Calculated properties

We ran r²SCAN on trigonal Mo1 Nb1 S3 Se1 in P3m1 and found that its mean density of states in a window of roughly ±0.4 eV centred on EF is 0.349 states/eV per atom.
We ran PET-OMat-S (machine-learned potential) on orthorhombic Al4 Pt1 in Ccce (remark: without LO-TO splitting) and found that its maximum zone-center phonon frequency (no LO-TO splitting) is 339 cm⁻¹.
We ran PBE+D3(BJ) on hexagonal Nb1 Sb1 Te4 in P-6m2 (+1.2% uniaxial strain along [1-100]) and found that its length of lattice vector a is 3.704 Å, its cell parameter along the c axis is 14.12 Å, its density is 7.244 g/cm³, its average nearest-neighbour interatomic distance is 2.907 Å, its d_min(Nb–first shell) is 2.796 Å and its distance from niobium to the furthest atom in its first coordination sphere is 2.807 Å.
When In3AlAs3Sb in R3m is calculated with PET-OMat-S (machine-learned potential), the V/N is 29.7 Å3/atom.
We ran RPBE on monoclinic Co3 Fe2 Ni1 in Cm (+2.25% biaxial strain in the (100) plane) and found that its net spin moment is 1.87 μ_B/atom.
We ran PET-OMat-S (machine-learned potential) on Hg2SSe in P3m1 and found that its V/N is 28.9 Å3/atom.
We ran GGA-PBEsol on 3C-AlN (+2.4% uniaxial strain along [111], other dimensions held) and found that its energy relative to the unstrained structure is 7.991 meV per atom and its stress along the uniaxial loading direction (positive for tension) is 10.21 GPa.
We ran GGA-PBE on rhombohedral F3 N3 Ni2 Ti2 in R3 (-2% biaxial strain in the (0001) plane) and found that its net spin moment is 0.40 μ_B/atom.
We ran GGA-PBEsol on orthorhombic Fe1 Mn1 Ni2 in Imm2 (-1% biaxial strain in the (100) plane) and found that its V/N is 10.5 Å3/atom.
When hexagonal Mo1 S2 Se2 Ta1 in P-6m2 is calculated with PBE+D3(BJ) (remark: doubtful: the average over energy may be far from the value at the Fermi level itself, and can even change the other way), the mean density of states in a window of roughly ±0.2 eV centred on EF is 0.441 states/eV per atom.
We ran PET-OMAD-S (machine-learned potential) on Li2CdZnP2 in R3m (+2% biaxial strain in the (0001) plane) and found that its energy relative to the unstrained structure is 5.521 meV per atom and its average in-plane stress (σxx + σyy)/2 (tensile > 0) is 2.534 GPa.
We ran optB88-vdW on Hg8STe7 in Pmmm and found that its V/N is 28.2 Å3/atom.
We ran LDA on orthorhombic Pt3 Sn2 Zn3 in Pmm2 (+1% uniaxial strain along [100]) and found that its mean density of states in a window of roughly ±0.2 eV centred on EF is 0.299 states/eV per atom.
When tetragonal ordered Sc0.8Ga0.2N in I4/mmm is calculated with GGA-PBE, the bulk modulus is 196 GPa.
We ran GGA-PBEsol on a 2D sheet of I3 P1 and found that its calculated lowest direct band-gap energy E_dir is 2.076 eV.
In experiments on GaSb (F-43m), the highest zone-centre phonon is 226 cm⁻¹ (by Raman scattering, on a bulk sample). When wurtzite GaSb in P63mc (+1.2% uniaxial strain along [11-20]) is calculated with GGA-PBEsol (remark: without LO-TO splitting), the maximum zone-center phonon frequency (no LO-TO splitting) is 219 cm⁻¹.
When orthorhombic Ag1 Cd2 Ga1 S4 in Pmn21 is calculated with GGA-PBE (remark: doubtful: it includes the strain energy of another functional's geometry), the formation energy from the elements is -0.57 eV atom⁻¹.
When monoclinic ordered Sn0.5Ge0.5Se2 in P21/c (+1.6% uniaxial strain along [010]) is calculated with LDA, the V/N is 25.1 Å3/atom.
We ran PBE+U on hexagonal Ca1 Gd3 Pt2 Si6 in P6/mmm and found that its highest spin moment of any atom is 6.980 μB.
We ran rev-vdW-DF2 on PtSiCSn in P3m1 and found that its mean density of states in a window of roughly ±0.2 eV centred on EF is 0.295 states/eV per atom.
We ran PET-OMAD-S (machine-learned potential) on orthorhombic Ag2 In1 in Pmm2 (+2.4% biaxial strain in the (100) plane) and found that its energy relative to the unstrained structure is 5.959 meV per atom and its average in-plane stress (σxx + σyy)/2 (tensile > 0) is 2.074 GPa.
When PdZnP4 in Pc (-2% uniaxial strain along [001]) is calculated with GGA-PBEsol, the distance from phosphorus to the furthest atom in its first coordination sphere is 2.418 Å and the mean transverse normal strain is 0.523 %.
We ran PET-MAD-S 1.6 (machine-learned potential) on Cd3Hg5S8 in P3m1 and found that its C44 is 10.62 GPa.
We ran r2SCAN+rVV10 on tetragonal Ag1 Al2 Co1 in P4/mmm and found that its net spin moment is 0.16 μ_B/atom.